Computed values

Task: estimate the r2SCAN+U result for Rb2NpZrO6 (space group Fm-3m).
Answer: calculated Eg 2.59 eV

Task: estimate the HSE06 hybrid DFT result for Fe₁₁Ba₂Ge₂O₂₂ (space group P-3m1, no. 164).
Answer: calculated Eg 0.00 eV

Task: estimate the HSE06 hybrid DFT result for MnAsSe4 (space group C2/m).
Answer: calculated Eg 0.00 eV

Task: estimate the HSE06 hybrid DFT result for Ti₃ZrHf₂N₆ (space group C2/m, no. 12).
Answer: calculated Eg 0.00 eV

Q: What does HSE06 hybrid DFT give for Ta3WS8 (space group Imm2)?
A: The calculated Eg is 0.00 eV.

Task: estimate the HSE06 hybrid DFT result for Ti₂MnMgO₆ (space group R3, no. 146).
Answer: calculated Eg 3.51 eV

Task: estimate the HSE06 hybrid DFT result for C₁₂H₉Cl₃INO (space group P-1, no. 2).
Answer: calculated Eg 4.15 eV

Q: What does r2SCAN meta-GGA give for CuRh₄ (space group I4/m, no. 87)?
A: The calculated Eg is 0.00 eV.

Task: estimate the HSE06 hybrid DFT result for BiS₂H (space group Pnma, no. 62).
Answer: calculated Eg 2.51 eV

Q: What does HSE06 hybrid DFT give for K5AuBr4 (space group C2/m)?
A: The calculated Eg is 4.00 eV.

Task: estimate the HSE06 hybrid DFT result for BaTeSe (space group Imm2, no. 44).
Answer: calculated Eg 0.00 eV

Q: What does HSE06 hybrid DFT give for InY₃O₆ (space group R-3, no. 148)?
A: The calculated Eg is 5.20 eV.
In experiments on Y1.5In0.5O3 (alloy, Ia-3), the band gap is 4.7 eV (film, UV-vis transmission).

Task: estimate the HSE06 hybrid DFT result for Dy₄Te₃S₄ (space group C2/m, no. 12) (remark: 4f levels left out).
Answer: calculated Eg 2.07 eV

Task: estimate the HSE06 hybrid DFT result for Mg2HfZrN4 (space group P2/m).
Answer: calculated Eg 2.10 eV

Q: What does HSE06 hybrid DFT give for Bi₂SrO₆ (space group P-31m, no. 162)?
A: The calculated Eg is 2.77 eV.
Experiment gives Bi2SrO6 (P-31m) an optical gap of 2.0 eV (diffuse reflectance).

Task: estimate the HSE06 hybrid DFT result for SnRuIrO6 (space group P42nm).
Answer: calculated Eg 1.55 eV

Task: estimate the HSE06 hybrid DFT result for CuPbCa₂F₈ (space group P-1, no. 2).
Answer: calculated Eg 3.94 eV

Task: estimate the HSE06 hybrid DFT result for InSc₃S₆ (space group R3, no. 146).
Answer: calculated Eg 2.40 eV

Q: What does HSE06 hybrid DFT give for Ti₃Mn₅Ca₈O₂₃ (space group Pmm2, no. 25)?
A: The calculated Eg is 0.00 eV.

Task: estimate the r2SCAN meta-GGA result for SrWON2 (space group Pca21).
Answer: calculated Eg 1.34 eV

Task: estimate the HSE06 hybrid DFT result for AuAsOS (space group P2₁, no. 4).
Answer: calculated Eg 2.86 eV

Q: What does r2SCAN meta-GGA give for Hf3ZrAl8 (space group R3m)?
A: The calculated Eg is 0.00 eV.

Task: estimate the r2SCAN meta-GGA result for Pt₂La₅Si₂ (space group Cmce, no. 64).
Answer: calculated Eg 0.00 eV

Task: estimate the HSE06 hybrid DFT result for C₁₄H₁₂O₃ (space group P-1, no. 2).
Answer: calculated Eg 3.90 eV

Q: What does HSE06 hybrid DFT give for MgMnVP₂O₈F₂ (space group P1, no. 1)?
A: The calculated Eg is 2.15 eV.

Task: estimate the HSE06 hybrid DFT result for Bi₂Au₃Cs₃ (space group R-3m, no. 166).
Answer: calculated Eg 1.53 eV

Q: What does HSE06 hybrid DFT give for SrCa7Mn6Ti2O24 (space group Amm2)?
A: The calculated Eg is 2.20 eV.

Q: What does HSE06 hybrid DFT give for YCaRbCl₆ (space group P-31c, no. 163)?
A: The calculated Eg is 6.86 eV.

Q: What does HSE06 hybrid DFT give for Ba₄SiSb₄ (space group P4₂/nmc, no. 137)?
A: The calculated Eg is 0.50 eV.

Q: What does HSE06 hybrid DFT give for VRaSe₃ (space group Cmc2₁, no. 36)?
A: The calculated Eg is 0.34 eV.

Task: estimate the HSE06 hybrid DFT result for Bi₂Sr₂O₅ (space group Pnma, no. 62).
Answer: calculated Eg 3.20 eV

Task: estimate the HSE06 hybrid DFT result for BiPbRb (space group Imm2, no. 44).
Answer: calculated Eg 0.00 eV